Calculated properties

Task: estimate the PBEsol result for CdHOBr (P6_3mc).
Answer: cell volume per atom 16 Å³ per atom

Q: What does LDA give for cuprite (Cu2O) (at 2 GPa)?
A: The cell volume per atom is 12 Å³ per atom.
As measured, Cu2O (Pn-3m) at ambient pressure has a volume of 12.97 Å³/atom (diffraction).

Task: estimate the PET-MAD-S 1.6 (machine-learned potential) result for In2Al4N3As3 (P3m1).
Answer: cell volume per atom 18 Å³ per atom

Q: What does HSE06 give for In4PNSb2 (R3m)?
A: The cell volume per atom is 27 Å³ per atom.

Q: What does r²SCAN+SOC give for Au3Cu5 (Cmmm) (+2.4% biaxial strain in the (001) plane)?
A: The cell volume per atom is 14 Å³ per atom.

Task: estimate the HSE06 result for RhNi2Co3 (P4/mmm) (remark: doubtful: it relaxed to a cell whose proportions differ from the given one's by over 8%).
Answer: cell volume per atom 12 Å³ per atom

Task: estimate the mBEEF result for BaAg2 (P6/mmm).
Answer: cell volume per atom 31 Å³ per atom
Experimentally, BaAg2 (Imma) has a volume of 28.16 Å³/atom (diffraction).

Q: What does LDA give for AsSBr (P-1) (at 4 GPa)?
A: The cell volume per atom is 21 Å³ per atom.

Task: estimate the LDA result for H3OCl (R3m) (remark: doubtful: it relaxed to a cell whose proportions differ from the given one's by over 8%).
Answer: cell volume per atom 10 Å³ per atom

Q: What does r²SCAN give for ScAgSSe (R3m)?
A: The cell volume per atom is 22 Å³ per atom.

Task: estimate the PBEsol result for PtPd2In3 (P4/mmm).
Answer: cell volume per atom 17 Å³ per atom

Task: estimate the HSE06 result for Mo2N (R-3m) (at 8 GPa).
Answer: cell volume per atom 11 Å³ per atom
When Mo2N (I41/amd) at ambient pressure is measured, the volume is 11.76 Å³/atom (diffraction).